formula & space group & case & method & remark & volume [Å³ per atom] & expt. \\
\hline
TiTaRe3 & Fmm2 & - & MACE-MPA-0 (machine-learned potential) & - & 16 & - \\
C20H17N3O3 & P1 & - & rVV10 & - & 10 & volume 10.45 Å³/atom (293 K, diffraction) \\
PuF₃ & P6₃/m & - & SevenNet-0 (machine-learned potential) & - & 16 & - \\
Pr2Zr2O5S2 & I4/mmm & -3% biaxial strain in the (001) plane & PET-OMat-S (machine-learned potential) & - & 17 & - \\
BiLiK₂ & Cmcm & - & WC & - & 37 & - \\
ordered W₁.₅Mo₁.₅Pt & P4̄m2 & -2.4% (001) biaxial strain & optPBE-vdW & - & 16 & - \\
TlScSe₂O₈ & P3̄m1 & - & GGA-PBEsol & - & 17 & - \\
CuNCO & P2₁/m & - & HSE06+D3 & - & 15 & - \\
CoFeSn₂Zr₂ & P42₁2 & - & GGA-PBEsol & - & 17 & - \\
Al₃Ga₃ScN₇ & Cm & - & MACE-MPA-0 (machine-learned potential) & - & 12 & - \\
Cd₄OS₃ & Pmn2₁ & uniaxial [100] strain of -1.5% & GGA-PBEsol & - & 22 & - \\
Sn₈CoNi & C222 & - & PET-OMat-S (machine-learned potential) & - & 23 & - \\
CrNbHfN₃ & C2/m & - & r2SCAN meta-GGA & not the ground state & 11 & - \\
CuHfSi & P6₃/mmc & - & GGA-PBEsol & - & 15 & - \\
RuAlO₃ & Pm3̄m & - & BEEF-vdW & - & 12 & - \\
AuInS2 & Pna21 & - & PET-OMat-S (machine-learned potential) & - & 26 & - \\